compound & space group & case & functional & remark & result & lab value \\
\hline
GeHgS & Pmmn, no. 59 & - & r²SCAN & doubtful: it relaxed to a cell whose proportions differ from the given one's by over 8% & electron band mass 0.28 m_e & - \\
Co2Mn & Fmmm, no. 69 & - & PET-OMat-S (machine-learned potential) & - & Θ_D (elastic) 371.2 K & - \\
scheelite NbO4Y & - & - & MN12-SX & - & calculated VBM–CBM gap 5.8 eV & NbO4Y (C2/c): band gap = 4.1 eV (powder, absorption edge and luminescence excitation) \\
CsI3Sn & R3m, no. 160 & - & GGA-PBEsol & doubtful: the k-mesh, or the interpolation on it, may be too coarse & mass per unit volume 4.492 g/cm3; average nearest-neighbor distance ⟨d_NN⟩ 3.257 Å; a 8.683 Å; c 10.74 Å; mean interatomic distance between tin and its 3 nearest neighbouring atoms 3.043 Å & - \\
AgAl2LaPdPt & P2/c, no. 13 & 2/2 superlattice & HSE & - & ΔH_f -0.9 eV atom⁻¹ & - \\
GaNbO6Sr2 & Fm-3m, no. 225 & - & GGA-PBEsol & - & ΔH_f -2.8 eV atom⁻¹ & - \\
Ru3Ir & P63/mmc & - & r²SCAN & - & a 5.434 Å; c 4.294 Å; mass per unit volume 14.98 g/cm3; average nearest-neighbor distance ⟨d_NN⟩ 2.656 Å; mean interatomic distance between ruthenium and its 12 nearest neighbouring atoms 2.687 Å & - \\
Mn & P6/mmm, no. 191 & - & PET-OMat-S (machine-learned potential) & - & mean atomic volume 11 A^3/atom & Mn (I-43m): volume = 12.20 Å³/atom (diffraction) \\